crystal	space group	system	measured	functional	result
alpha-SnS	Pnma	at 1.5 GPa	SnS (Pnma): a = 11.32, b = 4.05, c = 4.242 Å (diffraction, on the paper's own axes); SnS (herzenbergite, Pnma) at ambient pressure: density = 5.16 g/cm³ (measured specific gravity)	DFT-r2SCAN	cell parameter a 11.16 Å; b-axis length 3.952 Å; length of lattice vector c 4.404 Å; mass density 5.157 g cm⁻³; avg. NN distance r_NN 2.628 Å; shortest bond length from Sn to its first coordination sphere 2.628 Å
ZrS	#129	+2% biaxial strain in the (001) plane	unstrained ZrS (tetragonal, P4/nmm): a = 3.55, c = 6.31 Å	DFT-r2SCAN	cell parameter a 3.672 Å; length of lattice vector c 5.474 Å; mass density 5.547 g cm⁻³; avg. NN distance r_NN 2.655 Å; shortest bond length from S to its first coordination sphere 2.655 Å; maximum distance from S to its first-shell neighbors 2.819 Å
Ir2SrB2N	#139	at 5 GPa	-	DFT-r2SCAN	cell parameter a 3.808 Å; length of lattice vector c 10.30 Å; mass density 11.29 g cm⁻³; avg. NN distance r_NN 1.906 Å; mean bond length between the Ir site and its 4 nearest neighbours 2.219 Å
AlGa7N5As3	#156	-4.5% biaxial strain in the (0001) plane	-	DFT-PBEsol	cell parameter a 6.648 Å; length of lattice vector c 5.866 Å; mass density 5.990 g cm⁻³; avg. NN distance r_NN 2.016 Å; shortest bond length from Al to its first coordination sphere 1.991 Å; maximum distance from Al to its first-shell neighbors 2.040 Å
RbCsTe	#216	-	-	DFT-r2SCAN	cell parameter a 8.785 Å; mass density 3.390 g cm⁻³; avg. NN distance r_NN 3.804 Å
Tl2Pb2S3	C2/m	+1% biaxial strain in the (001) plane	-	r2SCAN+rVV10	cell parameter a 14.07 Å; b-axis length 4.186 Å; length of lattice vector c 6.700 Å; mass density 7.758 g cm⁻³; avg. NN distance r_NN 2.783 Å; shortest bond length from Tl to its first coordination sphere 2.915 Å
SnTi2	#194	-	a = 4.65 Å (hP6)	DFT-r2SCAN	cell parameter a 4.731 Å; length of lattice vector c 5.618 Å; mass density 6.542 g cm⁻³; avg. NN distance r_NN 2.757 Å
Zn4SSe2Te	#25	-	-	DFT-HSE06	cell parameter a 4.070 Å; b-axis length 4.071 Å; length of lattice vector c 11.44 Å; mass density 5.073 g cm⁻³; avg. NN distance r_NN 2.463 Å; shortest bond length from Te to its first coordination sphere 2.609 Å
AgZnAsO4	I-4	-	-	DFT-HSE06	cell parameter a 5.046 Å; mass density 4.865 g cm⁻³; avg. NN distance r_NN 1.833 Å
HgCd2MgTe4	#111	at 3 GPa	-	DFT-HSE06	cell parameter a 6.388 Å; length of lattice vector c 6.412 Å; mass density 6.094 g cm⁻³; avg. NN distance r_NN 2.752 Å; shortest bond length from Mg to its first coordination sphere 2.733 Å; maximum distance from Mg to its first-shell neighbors 2.733 Å
InGaBP3	P63mc	-3% biaxial strain in the (0001) plane	-	DFT-r2SCAN	cell parameter a 3.615 Å; length of lattice vector c 19.17 Å; mass density 4.413 g cm⁻³; avg. NN distance r_NN 2.191 Å; shortest bond length from Ga to its first coordination sphere 2.284 Å; maximum distance from Ga to its first-shell neighbors 2.298 Å
Zn4HgTe5	#119	at 8 GPa	-	DFT-HSE06	cell parameter a 4.209 Å; length of lattice vector c 29.97 Å; mass density 6.882 g cm⁻³; avg. NN distance r_NN 2.568 Å; shortest bond length from Hg to its first coordination sphere 2.705 Å; maximum distance from Hg to its first-shell neighbors 2.705 Å
L10 PtCo	#123	-	a = 2.691, c = 3.684 Å (diffraction); PtCo (phase not stated): density = 15.7 g/cm³ (X-ray density)	DFT-r2SCAN	cell parameter a 2.674 Å; length of lattice vector c 3.731 Å; mass density 15.81 g cm⁻³; avg. NN distance r_NN 2.656 Å; shortest bond length from Pt to its first coordination sphere 2.656 Å; maximum distance from Pt to its first-shell neighbors 2.674 Å
LiScC	F-43m	+1% uniaxial strain along [111]	-	DFT-r2SCAN	cell parameter a 5.325 Å; mass density 2.811 g cm⁻³; avg. NN distance r_NN 2.299 Å; shortest bond length from Li to its first coordination sphere 2.298 Å; maximum distance from Li to its first-shell neighbors 2.331 Å; ⟨ε_⊥⟩ -0.306 %
Mg2CaSb2	#164	-	a = 4.649, c = 7.561 Å (polycrystal, powder X-ray diffraction), density = 3.95 g/cm³ (Al2CaSi2 type, direct density measurement)	DFT-r2SCAN	cell parameter a 4.662 Å; length of lattice vector c 7.579 Å; mass density 3.868 g cm⁻³; avg. NN distance r_NN 2.933 Å; average distance between Ca and its 6 nearest neighbours 3.276 Å
RbCd4P2Bi	#166	-	-	DFT-r2SCAN	cell parameter a 4.499 Å; length of lattice vector c 38.66 Å; mass density 5.925 g cm⁻³; avg. NN distance r_NN 2.763 Å